Within PBEsol, ZrAl2Si (Cmcm, No. 63) is found to have a volume of 16.5 Å³ per atom.
Within PET-MAD-S 1.6 (machine-learned potential), sodium hexafluoroarsenate(V) (R-3, No. 148) is found to have a volume of 13.4 Å³ per atom.
Within BEEF-vdW, SrLuAgSe3 (Cmcm) is found to have a volume of 26.1 Å³ per atom.
IrRh3 (Pm-3m, No. 221) was studied in PBEsol, where its volume equals 13.6 Å³ per atom.
RbK2InCl4 (P2/m, No. 10) was studied in PET-OMat-S (machine-learned potential), where its volume equals 34.1 Å³ per atom.
Within PET-OMat-S (machine-learned potential), AlInS2Se (Cc, No. 9) is found to have a volume of 28.6 Å³ per atom.
Hg2Zn3S2Te3 (R3m, No. 160) was studied in B3LYP+SOC, where its volume equals 29.1 Å³ per atom.
Within PET-OMat-S (machine-learned potential), K2AgI2Br (Immm) is found to have a volume of 38.3 Å³ per atom.
BaIr3B2 (P6/mmm, No. 191) was studied in SG4, where its volume equals 14.0 Å³ per atom.
CsICl6 (R-3m, No. 166) was studied in LDA, where its volume equals 28.4 Å³ per atom.
Within PBEsol, NaCl-type gallium monotelluride is found to have a volume of 24.3 Å³ per atom. When GaTe (C2/m) is measured, the volume is 29.94 Å³/atom (diffraction).
Within vdW-DF3-opt1, MgZnPb2As4 (I-4, No. 82) (under uniaxial strain of +2.4% in the [100] direction) is found to have a volume of 28.1 Å³ per atom.
Within HSE06, CaReF6 (R-3, No. 148) (biaxial ε_∥ = -1%, (11-20) plane) is found to have a volume of 18.2 Å³ per atom.
Within PET-OMAD-S (machine-learned potential), corundum-type gallia (biaxial ε_∥ = +1%, (10-10) plane) is found to have a volume of 9.8 Å³ per atom. Experiment gives unstrained Ga2O3 (C2/m) a volume of 10.44 Å³/atom (273 K, diffraction).
Within GFN1-xTB (tight binding), zinc blende indium mononitride (biaxial ε_∥ = +2.4%, (001) plane) is found to have a volume of 17.8 Å³ per atom. Experiment gives unstrained InN (P63mc) a volume of 15.39 Å³/atom (diffraction).
TiCuPtAl (F-43m, No. 216) was studied in HSE06, where its volume equals 14.3 Å³ per atom.